compound & space group & case & theory & result & observed \\
\hline
S4Sc2Zn thiospinel & - & - & G0W0 from r2SCAN (with r2SCAN's spin-orbit coupling added) & computed offset of the smallest direct gap above the band gap in G0W0 with SOC 0.00 eV & - \\
MgSiO3 & Cc & - & r2SCAN & electronic dielectric permittivity ε_el (r2SCAN meta-GGA) 2.35 & MgSiO3 (Pbca): electronic permittivity = 2.66 (along c, 60 K, polarised infrared reflectance) \\
BaCaCl4F16 & I-4 & - & diffusion Monte Carlo on cohesion (with LDA's fixed nodes) & atomisation energy per atom calculated with diffusion QMC 2.38 eV per atom & - \\
GeOS4V3 & Amm2 & - & r2SCAN+rVV10 & mass density 4.46 g/cm³; formation energy ΔE_cp relative to the most competing phases 249 meV atom⁻¹; cohesion energy 4.89 eV per atom; N(E_F) 0.32 per eV per atom & - \\
O5SrZr2 & Fddd & - & r2SCAN & mass density 5.22 g/cm³; formation energy ΔE_cp relative to the most competing phases 18 meV atom⁻¹; cohesion energy 7.06 eV per atom & - \\
Mn2Al3 & I4/mmm & - & r2SCAN+rVV10 & magnetic moment per atom 0.00 Bohr magnetons per atom & - \\
O9Sc2Se3 & R3m & - & HSE06 & computed smallest direct gap 4.36 eV & - \\
P3Sc2Y2Zr & P-3m1 & - & r2SCAN+rVV10 & atomic volume 22.9 A^3/atom & - \\
GeTe4Y2 & Cm & - & r2SCAN+rVV10 & formation energy per atom -1.20 eV per atom & - \\
FeK4Te3 & C2/m & - & r2SCAN & formation energy per atom -0.91 eV per atom & - \\
La2O5W & P42/m & - & r2SCAN & magnetic moment per atom 0.00 Bohr magnetons per atom & - \\
VSe2 & P-3m1 & - & LDA & bulk elastic modulus 53 GPa & bulk modulus = 46.5 GPa (1T trigonal, 300 K, high-pressure powder x-ray diffraction) \\
Cu3O6Y & P63mc & - & r2SCAN & magnetic moment per atom 0.00 Bohr magnetons per atom & - \\
LuTe2 & C2/m & - & r2SCAN & formation energy per atom -1.21 eV per atom & - \\
EuNb2V2 & P21/c & - & r2SCAN & mass density 6.86 g/cm³; formation energy ΔE_cp relative to the most competing phases 98 meV atom⁻¹; cohesion energy 4.82 eV per atom; N(E_F) 1.10 per eV per atom & - \\
BiSnCl5 & P21/c & - & r2SCAN & mass density 3.92 g/cm³; formation energy ΔE_cp relative to the most competing phases 0 meV atom⁻¹; cohesion energy 2.87 eV per atom & - \\
F6FeMn & P-3 & - & r2SCAN+U & site magnetic moment (max.) 4.10 μB; saturation magnetization 0.23 T; energy by which FM order is favored over the best competing order -37 meV per magnetic atom & - \\
InAlO3 & R3c & - & HSE06 & computed smallest direct gap 4.22 eV; mass density 6.22 g/cm³; formation energy ΔE_cp relative to the most competing phases 67 meV atom⁻¹ & - \\
Cr7N & P-1 & spin polarization neglected & r2SCAN & formation energy per atom 0.15 eV per atom & - \\
S3Sn & P21/m & - & r2SCAN+rVV10 & mass density 2.84 g/cm³; formation energy ΔE_cp relative to the most competing phases 52 meV atom⁻¹; cohesion energy 3.51 eV per atom & - \\
S5Zn3Zr & P3m1 & spin polarization neglected & r2SCAN+rVV10 & formation energy per atom -1.21 eV per atom & - \\
GeIn2 & P-3m1 & - & r2SCAN & mass density 6.37 g/cm³; cohesion energy 2.88 eV per atom; N(E_F) 0.29 per eV per atom & - \\
Ca3HfO5 & P-1 & - & r2SCAN & mass density 5.24 g/cm³; formation energy ΔE_cp relative to the most competing phases 44 meV atom⁻¹; cohesion energy 6.40 eV per atom & - \\
Cu3O4 & P21/c & double counting: following, bands: r2scan, kelvin: 600 & r2SCAN+DMFT at 600 K & magnetic-ion contribution to the states at the poorer edge of the DMFT gap (0 if there is no gap or a wide band sets it) 0.00 % & - \\
N3PtV4 & P63/mmc & spin polarization neglected & r2SCAN & atomic volume 9.9 A^3/atom & - \\
Nb2SSe8V & P21/m & - & r2SCAN+rVV10 & formation energy per atom -0.76 eV per atom & - \\
O3W & P6mm & - & r2SCAN+U & formation energy per atom -2.18 eV per atom & O3W (P21/c): formation enthalpy = -195.2 kcal/mol \\
Bi2GeS5 & C2/c & - & r2SCAN+rVV10 & formation energy per atom -0.38 eV per atom & - \\
FePd2 & Pnma & - & PBEsol & atomic volume 13.8 A^3/atom & - \\
ScMg3Pd4BiTe3 & P-43m & - & r2SCAN+rVV10 & formation energy per atom -0.77 eV per atom & - \\
NiSe4 & P21 & - & r2SCAN+rVV10 & formation energy per atom -0.17 eV per atom & - \\
AlCdF7Sr & C2/c & - & r2SCAN & mass density 4.77 g/cm³; formation energy ΔE_cp relative to the most competing phases 17 meV atom⁻¹; cohesion energy 4.83 eV per atom & - \\